- Co2GeSi3 [R-3m]: r2SCAN meta-GGA crystallographic density D_x 5.85 g/cm^3, E_compound − E_competing phases 75 meV atom⁻¹, energy of cohesion 4.83 eV/atom, DOS(E_F) 0.34 per eV per atom
- TiGe2O6 [C2/c]: DFT (PBEsol) volume 12.9 Å^3/atom
- BiPtSb [P213]: r2SCAN+rVV10 shear modulus of elasticity 50 GPa, Young's modulus of elasticity 130 GPa
- Al8ZnPt4Ni6Hf [I4/mmm]: DFT (PBEsol) formation energy from the elements -0.76 eV/atom
- Mg15SrO16 [Im-3m], hydrogen in an interstitial position: r2SCAN meta-GGA binding energy (BE) of one additional H atom -3.40 eV, ΔV_rel(H_i) 5.7 Å³, change in total magnetic moment of the cell on adding one H atom 1 μ_B
- Zr3GeO8 [I-42m], (112) surface: r2SCAN meta-GGA surface energy σ 1.52 J/m2
- In4IrLa3 [I4/mcm]: r2SCAN meta-GGA formation energy from the elements -0.56 eV/atom
- GaNi4Si7 [P-43m], hydrogen in an interstitial position: r2SCAN meta-GGA change in total magnetic moment of the cell on adding one H atom 0.00 μ_B
- Al4ZnPtAs4 [I-4]: r2SCAN meta-GGA bulk modulus B 76 GPa
- CuSr [P63/mmc]: r2SCAN meta-GGA volume 31.2 Å^3/atom
- Ga3Hf4Y2N3 [Cmcm], (310) slab: r2SCAN meta-GGA surface energy σ 1.56 J/m2
- ZnO [Pm-3n]: HSE06 hybrid DFT net magnetic moment μ 0.00 Bohr magnetons per atom; vs measured: ZnO (P63mc): saturation moment per atom = 0.0045 μB (298 K, defect-induced magnetism, 480 nm thick film, maximum versus thickness; bulk is diamagnetic, SQUID magnetometry)
- TiLaN2 [Pmmn], (103) slab: r2SCAN meta-GGA WF 2.92 eV
- Al3FeAc4O12 [R-3m]: r2SCAN+U shear modulus of elasticity 125 GPa, Young's modulus of elasticity 310 GPa
- TiLi2N2 [Ibca], (100) slab: r2SCAN meta-GGA surface energy σ 1.97 J/m2
- K2Br [P63/mmc]: r2SCAN meta-GGA formation energy from the elements -1.25 eV/atom
- Ti3Mo2Au3C4 [P-3m1]: r2SCAN meta-GGA shear modulus of elasticity 80 GPa, Young's modulus of elasticity 212 GPa
- Ni2GeSi3 [P4/nmm]: r2SCAN meta-GGA net magnetic moment μ 0.00 Bohr magnetons per atom
- Cu16Zn8Sn7TaPTe7Se24 [Cm]: HSEsol volume 23.7 Å^3/atom
- PtLiSb2 [P-3m1], (0001) slab: r2SCAN meta-GGA WF 2.98 eV
- cupric perrhenate [P-1]: r2SCAN+U+rVV10 (remark: the magnetic order is undecided) net magnetic moment μ 0.09 Bohr magnetons per atom; vs measured: CuRe2O8 (C2/m): saturation moment per atom = 0.09091 μB (powder, 2 K, VSM M-H curve to 9 T)
- ZnMg2F6 [P42/mnm]: r2SCAN meta-GGA bulk modulus B 109 GPa
- caesium fluoride [P63/mmc]: r2SCAN meta-GGA bulk modulus B 26 GPa; vs measured: CsF (Fm-3m): bulk modulus = 25 GPa
- Ra3As2O8 [P-3]: r2SCAN meta-GGA shear modulus of elasticity 13 GPa, Young's modulus of elasticity 37 GPa
- Be3Hf2Ca [R-3m]: r2SCAN meta-GGA bulk modulus B 58 GPa
- Fe4CaSi2 [P42/mnm], NSP calculation: r2SCAN meta-GGA formation energy from the elements 0.12 eV/atom
- SnCoLa2O6 [P21/c]: r2SCAN+U computed E_g 3.43 eV
- BiOTe2 [C2]: r2SCAN meta-GGA computed E_g 0.91 eV
- Sc4As3Se [P-6m2]: r2SCAN meta-GGA volume 20.8 Å^3/atom
- Lu2O2Se [I4/mmm]: r2SCAN+rVV10 volume 16.3 Å^3/atom
- Ca3Ba2Rb2H12 [R-3]: HSE06 hybrid DFT computed direct band gap 4.07 eV, computed E_g^SOC 3.97 eV
- MgP4 [P21/c]: r2SCAN+rVV10 formation energy from the elements -0.40 eV/atom